Computed values

Formula; Symmetry; Case; Theory; Remark; Result; experiment
MgSiAs2O8; Amm2, No. 38; -2% uniaxial deformation along [010]; mBJ; -; conduction-band effective mass 0.51 m₀; -
WTiSr2BaO8; R3m, No. 160; -; DFT (PBE); doubtful: it includes the strain energy of another functional's geometry; formation energy -2.83 eV/atom; -
VTaC2; P-6; -; DFT (PBEsol); -; average volume per atom 10.5 Å³/atom; -
CuGaW2O8; P2; -; DFT (PBEsol); doubtful; "average ε_∞ 10.43; polarization-averaged long-wavelength refractive index 3.229"; -
ordered Ta0.5Nb0.5Bi; Imm2, No. 44; -; DFT (PBE); doubtful: it includes the strain energy of another functional's geometry; formation energy 0.43 eV/atom; -
ordered W0.25Mo0.75C; Pmm2, No. 25; biaxially strained by +2.4% in the (001) plane, cell otherwise fixed; DFT (r2SCAN); -; "average DOS within approximately ±0.2 eV of the Fermi level 0.189 states/eV per atom; total energy per atom referenced to zero strain 33.39 meV per atom; average in-plane stress (σ_xx + σ_yy)/2 (tensile > 0) 20.28 GPa"; -
ZrNb; Cmmm; -; MACE-MPA-0 (machine-learned potential); -; "isotropic shear modulus μ (Hill approximation) 21.53 GPa; E_Hill 60.70 GPa; VRH Poisson's ratio 0.410; longitudinal wave speed c_L in a polycrystal 4.344 km s⁻¹; v_t (polycrystal) 1.699 km s⁻¹; Debye characteristic temperature from elastic data 209.5 K"; Nb0.5Zr0.5 (alloy, bcc, Im-3m): Debye temperature 238 K (calorimetric)
SnGe2SiS5; Cm, No. 8; -; HSE06@PBE; -; theoretical energy gap 1.20 eV; -
Pt2Co2SiSn3; Pm, No. 6; -; PET-OMat-S (machine-learned potential); -; "isotropic shear modulus μ (Hill approximation) 45.49 GPa; E_Hill 121.9 GPa; VRH Poisson's ratio 0.340; longitudinal wave speed c_L in a polycrystal 4.234 km s⁻¹; v_t (polycrystal) 2.086 km s⁻¹; Debye characteristic temperature from elastic data 267.5 K"; -
NiMnC2O6; R-3, No. 148; -; HSE03; -; theoretical energy gap 4.07 eV; -
Al3Ni2Co; C2/m, No. 12; -; DFT (PBE); -; average volume per atom 12.0 Å³/atom; -
titanium(IV) oxide-B; -; at p = 4 GPa; GFN1-xTB (tight binding); without LO-TO splitting; ω_max(Γ) 775 cm^-1; TiO2 (C2/m): highest zone-centre phonon 857 cm⁻¹ (nanostructure, Raman spectroscopy)
AlB3N2P2; P-6m2; -; rev-vdW-DF2; -; average volume per atom 13.5 Å³/atom; -
ScAlO3 (scandium orthoaluminate); Cm, No. 8; -; HSE03; -; theoretical minimum direct band gap 4.626 eV; -
MnPtSb; I-4m2, No. 119; -; DFT (PBEsol); not the ground state; formation energy -0.24 eV/atom; -
AlAg2Pt2As; P4mm, No. 99; under biaxial strain of +1% in the (100) plane; LAK; -; average DOS within approximately ±0.2 eV of the Fermi level 0.514 states/eV per atom; -
InPtBa; P-6m2, No. 187; -; PET-MAD-S 1.6 (machine-learned potential); -; "single-crystal elastic constant C44 19.50 GPa; VRH Poisson's ratio 0.397"; -
MnAgLa4O8; Cmmm, No. 65; -; PBE+U; -; average volume per atom 15.1 Å³/atom; -
ordered Ge0.2Si0.8C; I-4m2, No. 119; +2.4% uniaxial deformation along [110]; r²SCAN+D3(BJ); doubtful; directional harmonic mean hole mass ⟨1/m_h*⟩⁻¹ 0.448 m₀; -
Cd3SeTe2; P3m1; -; DFT (LDA); -; theoretical energy gap 0.18 eV; -
antiperovskite RhFe3N; Pm-3m, No. 221; under biaxial strain of -1% in the (001) plane; DFT (PBE); -; theoretical energy gap 0.00 eV; -
ordered Sn0.25Si0.75C; P3m1, No. 156; under biaxial strain of +1% in the (0001) plane; DFT (PBEsol); -; theoretical energy gap 1.05 eV; -
cubic Laves phase Al2Ca; -; -; PET-MAD-S 1.6 (machine-learned potential); -; relative total energy (P6/mmm phase taken as zero) -84.22 meV per atom; -
NbSn2VSe8; P2/m, No. 10; -; PBE+D3(BJ); -; "theoretical density 6.090 g/cm^3; nearest-neighbor distance averaged over all atoms 2.629 Å; cell length a 6.322 Å; cell length b 3.663 Å; lattice constant c 11.93 Å; conventional-cell β 90.02 degrees"; -
NaNiO2; Cmcm; spins alternating (001) planes; DFT (PBEsol); -; magnetic moment per atom 0.00 μB per atom; -
CdZn3S4; P3m1; -; DFT (PBEsol); -; lowest zone-centre optic mode frequency (negative when imaginary) 42.99 cm^-1; -
wurtzite AlP; P63mc; -; PET-MAD-S 1.6 (machine-learned potential); -; average volume per atom 20.6 Å³/atom; -
VS2 (vanadium(IV) sulfide); -; nanosheet, both in-plane lattice constants changed by -2.4%; DFT (r2SCAN); doubtful; "average DOS within approximately ±0.2 eV of the Fermi level 0.351 states/eV per atom; maximum atom-resolved spin moment 0.672 μB"; -
Cd3Cu2P10; R3m, No. 160; +1% uniaxial deformation along [1-100]; DFT (PBEsol); -; average transverse strain -0.261 %; -
LiCo6B4; P-6m2; -; WC; -; "spin polarisation near the Fermi level -1.18 %; maximum atom-resolved spin moment 0.285 μB"; -
AlInCo2O5; P63/mmc, No. 194; -; PBE+U; -; average volume per atom 11.8 Å³/atom; -
In2Tl2Ni4Nd; P63/mmc, No. 194; -; DFT (PBE); -; formation energy -0.09 eV/atom; -